single Ga dopant in Y$_{2}$O$_{3}$ at a relative chemical potential Δμ(O) of −2 eV | HSE06 (remark: Fermi level 2 eV below the conduction edge) | formation energy (E$_{form}$): 1.03 eV
YbUO$_{4}$ (R$\bar{3}$m) | r2SCAN+rVV10 | crystallographic density D$_{x}$: 10.57 g/cm³ | formation energy with respect to competing phases: -31 meV/atom | cohesive energy per atom: 6.96 eV atom⁻¹ | density of states at the Fermi level: 0.68 per eV per atom
Pd(100)|MgO|NiO|MgO at −0.2% strain | PBE+U | E$_{vac}$ − E$_{F}$: 3.47 eV | ordering energy: 105 meV | overlayer stress: -23.8 N/m | interfacial separation energy: 0.699 J/m^2
KAsO2 (Pbcm) | r2SCAN+rVV10 | V/N: 17 Å3/atom; vs observed: volume 18.03 Å³/atom (diffraction)
delta-YH$_{2}$ | r2SCAN | crystallographic density D$_{x}$: 4.29 g/cm³ | cohesive energy per atom: 3.73 eV atom⁻¹ | density of states at the Fermi level: 0.217 per eV per atom; vs observed: density 4.41 g/cm³
CaZnSi$_{3}$O$_{8}$ (P$\bar{1}$), neutral $\mathrm{Va_{O}}$ center | r2SCAN | change in net spin moment caused by a single vacancy: 0.00 Bohr magnetons
AcNi$_{2}$Al$_{3}$ (Cmcm) | PBE | crystallographic density D$_{x}$: 6.59 g/cm³ | formation energy with respect to competing phases: -10 meV/atom | cohesive energy per atom: 4.49 eV atom⁻¹ | density of states at the Fermi level: 0.48 per eV per atom
Cu: the Cu(100) surface with 1 Cu, 1 O and 1 H added, structure 36712e | PBEsol | energy relative to the initial configuration: -0.56 eV
Ba3(BO3)P (P63/mmc) | r2SCAN | crystallographic density D$_{x}$: 4.65 g/cm³ | formation energy with respect to competing phases: -38 meV/atom | cohesive energy per atom: 5.53 eV atom⁻¹
Na$_{2}$SrMgV$_{2}$O$_{8}$ (P$\bar{3}$m1) | r2SCAN | V/N: 13 Å3/atom
CaAl$_{2}$O$_{4}$ (P2$_{1}$/m) | r2SCAN | V/N: 11 Å3/atom; vs observed: CaAl2O4 (P21/c): volume 12.76 Å³/atom (diffraction)
Zn-doped GaSb (10^20.7 cm⁻³) grown at 700 °C with an anion share of 0.5 | r2SCAN | log₁₀ of the hole density in cm⁻³: 20.70 | acceptor level E$_{A}$: 0.0106 eV | log₁₀(solubility/cm⁻³): 20.72
Ca$_{3}$Ga$_{2}$N$_{4}$ (C2/c) | HSE06 | theoretical band gap: 3.2 eV
Al3GaAs4 on GaAs at +1% strain, cation first | PBEsol | absolute strain in the barrier layer: 0.800 %
NbAsSe$_{2}$ (R$\bar{3}$m) | r2SCAN | V/N: 24 Å3/atom
KBiIr$_{2}$O$_{6}$ (R$\bar{3}$) | r2SCAN | V/N: 17 Å3/atom